{"formula": "NiSmSi2", "sg": "Cmcm", "xc": "DFT (r2SCAN)", "remark": "metallic, and in good metals electrons carry most of the heat", "electron thermal conductivity ke at 300 K (WF law) [W/m·K]": 38, "B/G": 1.71, "longitudinal sound velocity vL [km/s]": 5.86, "S-wave velocity VS [km/s]": 3.36, "average sound velocity [km/s]": 3.73, "Debye temperature TD [K]": 434, "amorphous limit of the lattice thermal conductivity [W/m·K]": 1.1}
{"formula": "TaNb6Al", "sg": "Cmmm", "xc": "DFT (r2SCAN)", "remark": "metallic, and in good metals electrons carry most of the heat", "electron thermal conductivity ke at 300 K (WF law) [W/m·K]": 10, "B/G": 3.75, "longitudinal sound velocity vL [km/s]": 5.09, "S-wave velocity VS [km/s]": 2.26, "average sound velocity [km/s]": 2.55, "Debye temperature TD [K]": 291, "amorphous limit of the lattice thermal conductivity [W/m·K]": 0.79}
{"formula": "Al4NiY", "sg": "Cmcm", "xc": "DFT (r2SCAN)", "remark": "metallic, and in good metals electrons carry most of the heat", "electron thermal conductivity ke at 300 K (WF law) [W/m·K]": 41, "B/G": 1.50, "longitudinal sound velocity vL [km/s]": 6.75, "S-wave velocity VS [km/s]": 4.01, "average sound velocity [km/s]": 4.44, "Debye temperature TD [K]": 514, "amorphous limit of the lattice thermal conductivity [W/m·K]": 1.2}
{"formula": "CrB-type MnB", "xc": "DFT (r2SCAN)", "remark": "metallic, and in good metals electrons carry most of the heat", "electronic thermal conductivity at 300 K from the Wiedemann–Franz law (PBEsol) [W/m·K]": 39, "B/G": 1.29, "longitudinal sound velocity vL [km/s]": 8.88, "S-wave velocity VS [km/s]": 5.49, "average sound velocity [km/s]": 6.05, "Debye temperature TD [K]": 889, "amorphous limit of the lattice thermal conductivity [W/m·K]": 2.7, "experimental value": "MnB (Pnma): Debye temperature 356 K (calorimetric, low-temperature specific heat)"}
{"formula": "Ir4ZrMg3", "sg": "P4/mmm", "xc": "DFT (r2SCAN)", "remark": "metallic, and in good metals electrons carry most of the heat", "electron thermal conductivity ke at 300 K (WF law) [W/m·K]": 160, "B/G": 1.98, "longitudinal sound velocity vL [km/s]": 4.81, "S-wave velocity VS [km/s]": 2.64, "average sound velocity [km/s]": 2.95, "Debye temperature TD [K]": 352, "amorphous limit of the lattice thermal conductivity [W/m·K]": 0.91}
{"formula": "Ni3B", "sg": "Pnma", "xc": "DFT (r2SCAN)", "remark": "metallic, and in good metals electrons carry most of the heat", "electron thermal conductivity ke at 300 K (WF law) [W/m·K]": 43, "B/G": 2.80, "longitudinal sound velocity vL [km/s]": 6.61, "S-wave velocity VS [km/s]": 3.25, "average sound velocity [km/s]": 3.65, "Debye temperature TD [K]": 519, "amorphous limit of the lattice thermal conductivity [W/m·K]": 1.7}
{"formula": "LaPd2Ga", "sg": "R-3m", "xc": "DFT (r2SCAN)", "remark": "metallic, and in good metals electrons carry most of the heat", "electron thermal conductivity ke at 300 K (WF law) [W/m·K]": 36, "B/G": 3.13, "longitudinal sound velocity vL [km/s]": 3.93, "S-wave velocity VS [km/s]": 1.86, "average sound velocity [km/s]": 2.10, "Debye temperature TD [K]": 227, "amorphous limit of the lattice thermal conductivity [W/m·K]": 0.56}
{"formula": "Ga4V2Zr", "sg": "I4/mmm", "xc": "DFT (r2SCAN)", "remark": "metallic, and in good metals electrons carry most of the heat", "electron thermal conductivity ke at 300 K (WF law) [W/m·K]": 19, "B/G": 1.32, "longitudinal sound velocity vL [km/s]": 5.91, "S-wave velocity VS [km/s]": 3.63, "average sound velocity [km/s]": 4.00, "Debye temperature TD [K]": 478, "amorphous limit of the lattice thermal conductivity [W/m·K]": 1.2}
{"formula": "PdScSi", "sg": "Pnma", "xc": "DFT (r2SCAN)", "remark": "metallic, and in good metals electrons carry most of the heat", "electron thermal conductivity ke at 300 K (WF law) [W/m·K]": 10, "B/G": 2.58, "longitudinal sound velocity vL [km/s]": 5.83, "S-wave velocity VS [km/s]": 2.95, "average sound velocity [km/s]": 3.31, "Debye temperature TD [K]": 386, "amorphous limit of the lattice thermal conductivity [W/m·K]": 1.0, "experimental value": "Debye temperature 354 K (orthorhombic TiNiSi type, calorimetric, heat capacity)"}
{"formula": "TaV2C", "sg": "Cmcm", "xc": "DFT (r2SCAN)", "remark": "metallic, and in good metals electrons carry most of the heat", "electron thermal conductivity ke at 300 K (WF law) [W/m·K]": 51, "B/G": 1.65, "longitudinal sound velocity vL [km/s]": 6.86, "S-wave velocity VS [km/s]": 3.98, "average sound velocity [km/s]": 4.41, "Debye temperature TD [K]": 578, "amorphous limit of the lattice thermal conductivity [W/m·K]": 1.6}
{"formula": "SnZnAg6", "sg": "Amm2", "xc": "DFT (r2SCAN)", "remark": "metallic, and in good metals electrons carry most of the heat", "electron thermal conductivity ke at 300 K (WF law) [W/m·K]": 84, "B/G": 4.46, "longitudinal sound velocity vL [km/s]": 3.54, "S-wave velocity VS [km/s]": 1.47, "average sound velocity [km/s]": 1.66, "Debye temperature TD [K]": 190, "amorphous limit of the lattice thermal conductivity [W/m·K]": 0.53}
{"formula": "CuSrSb", "sg": "P-6m2", "xc": "r2SCAN+rVV10", "remark": "metallic, and in good metals electrons carry most of the heat", "electronic thermal conductivity at 300 K from the Wiedemann–Franz law (PBEsol) [W/m·K]": 15, "B/G": 1.57, "longitudinal sound velocity vL [km/s]": 4.21, "S-wave velocity VS [km/s]": 2.47, "average sound velocity [km/s]": 2.74, "Debye temperature TD [K]": 276, "amorphous limit of the lattice thermal conductivity [W/m·K]": 0.58, "experimental value": "CuSrSb (P63/mmc): longitudinal speed of sound 4.24 km/s (at room temperature, by ultrasonic pulses, on a polycrystal), transverse speed of sound 2.5 km/s (polycrystal, 295 K, ultrasonic pulse), mean speed of sound 2.8 km/s (polycrystal, 99% dense, 295 K, sing-around ultrasonics), Debye temperature 279 K (polycrystal, from elastic constants, from room-temperature ultrasonic sound velocities)"}
{"formula": "Al4Zn7Ag", "sg": "P-3m1", "xc": "DFT (r2SCAN)", "remark": "metallic, and in good metals electrons carry most of the heat", "electron thermal conductivity ke at 300 K (WF law) [W/m·K]": 92, "B/G": 2.50, "longitudinal sound velocity vL [km/s]": 4.76, "S-wave velocity VS [km/s]": 2.43, "average sound velocity [km/s]": 2.72, "Debye temperature TD [K]": 327, "amorphous limit of the lattice thermal conductivity [W/m·K]": 0.87}
{"formula": "Co5Al", "sg": "Cmmm", "xc": "DFT (r2SCAN)", "remark": "metallic, and in good metals electrons carry most of the heat", "electronic thermal conductivity at 300 K from the Wiedemann–Franz law (PBEsol) [W/m·K]": 73, "B/G": 1.80, "longitudinal sound velocity vL [km/s]": 6.44, "S-wave velocity VS [km/s]": 3.64, "average sound velocity [km/s]": 4.05, "Debye temperature TD [K]": 537, "amorphous limit of the lattice thermal conductivity [W/m·K]": 1.5}
{"formula": "Pt2NiCa2", "sg": "Immm", "xc": "DFT (r2SCAN)", "remark": "metallic, and in good metals electrons carry most of the heat", "electron thermal conductivity ke at 300 K (WF law) [W/m·K]": 51, "B/G": 2.41, "longitudinal sound velocity vL [km/s]": 4.15, "S-wave velocity VS [km/s]": 2.15, "average sound velocity [km/s]": 2.40, "Debye temperature TD [K]": 264, "amorphous limit of the lattice thermal conductivity [W/m·K]": 0.64}
{"formula": "Ir3Ge7-type Mo3Sb7", "xc": "DFT (r2SCAN)", "remark": "metallic, and in good metals electrons carry most of the heat", "electron thermal conductivity ke at 300 K (WF law) [W/m·K]": 2.9, "B/G": 2.06, "longitudinal sound velocity vL [km/s]": 4.74, "S-wave velocity VS [km/s]": 2.58, "average sound velocity [km/s]": 2.88, "Debye temperature TD [K]": 304, "amorphous limit of the lattice thermal conductivity [W/m·K]": 0.70, "experimental value": "Debye temperature 283 K (polycrystal, calorimetric, relaxation calorimetry)"}